Sc3Al2N5 (I-4m2, No. 119) by r²SCAN → cell volume per atom 12.8 Å³/atom
Ta2Ag2C (R-3m, No. 166) by PBEsol → formation energy from the elements -0.21 eV/atom
Pb2MnWO6 (C2/m, No. 12), spin-parallel state by LDA+U → largest single-site spin moment (m_max) 4.120 μB
Ge6SSe4Te (Cm, No. 8) by GLLB-SC (remark: doubtful) → CBM effective mass 0.25 mₑ
C18H16Cl2N4O2Te2 (P-1, No. 2) by HSE06+D3 → cell volume per atom 12.3 Å³/atom
C4O2Te4 (P2_1/c, No. 14) by B3LYP → calculated smallest valence-to-conduction band gap at the same k-point 2.743 eV
Ca2SnSe4 (Cmmm, No. 65) by AM05 (remark: doubtful: it includes the strain energy of another functional's geometry) → formation energy from the elements -1.27 eV/atom
InGeP (R3m, No. 160) by HSE06 → formation energy from the elements 0.08 eV/atom
wurtzite ZnS (P6_3mc, No. 186), biaxially strained by -3% in the (11-20) plane by CHGNet 0.3.0 (machine-learned potential) → cell volume per atom 19.7 Å³/atom [experiment: unstrained ZnS (P63mc): volume = 19.81 Å³/atom (diffraction)]
Zn2HfSe4 (I-42m, No. 121) by PBEsol → compression modulus 34 GPa
V5Al2C3 (R-3m, No. 166) by r²SCAN → cell volume per atom 11.3 Å³/atom
WMoP2As2 (Cm, No. 8), biaxially strained by +2.25% in the (010) plane by PET-OMat-S (machine-learned potential) → strain-induced change in total energy 13.69 meV atom⁻¹, mean biaxial stress (tension positive) 5.990 GPa
NpCuAsO (P4/nmm) by HSE06 → density of states N(E) averaged over approximately EF ± 0.2 eV 0.568 states/eV per atom, spin polarization ratio near the Fermi energy 81.03 %, largest single-site spin moment (m_max) 2.883 μB
B2 YbZn by rVV10 → cell volume per atom 22.9 Å³/atom [experiment: volume = 23.90 Å³/atom (diffraction)]
TiIrRhCd (F-43m, No. 216) by r²SCAN → cell volume per atom 15.4 Å³/atom
CrMoN2 (P4/mmm, No. 123) by r²SCAN (remark: doubtful) → magnetic moment 0.35 μB per atom
RbCeTe2 (R-3m) by PBEsol → formation energy from the elements -1.26 eV/atom
Zr2TiS2Se4 (P3m1), -2% biaxial strain in the (0001) plane by rVV10 → density of states N(E) averaged over approximately EF ± 0.2 eV 0.202 states/eV per atom, strain-induced change in total energy 7.666 meV atom⁻¹, mean biaxial stress (tension positive) -2.689 GPa
Cr6RuPd (Pm-3, No. 200) by r²SCAN → formation energy from the elements 0.39 eV/atom
Ta2Au9Ni (P4/mmm) by PBEsol → calculated bandgap 0.00 eV
InN (P4_2/mnm, No. 136), biaxially strained by -1.5% in the (001) plane by GFN1-xTB (tight binding) → strain-induced change in total energy 2.504 meV atom⁻¹, mean biaxial stress (tension positive) -1.496 GPa
C8H18N4O6 (P2_1/c, No. 14), external pressure of 1 GPa by DD-PBE0 → calculated bandgap 7.25 eV
C5H4N2Se2 (P2_1/m, No. 11), biaxially strained by +2% in the (010) plane by vdW-DF3-opt2 → cell volume per atom 11.9 Å³/atom
Sr2MgTe3 (P-3m1, No. 164) by WC → CBM effective mass 0.36 mₑ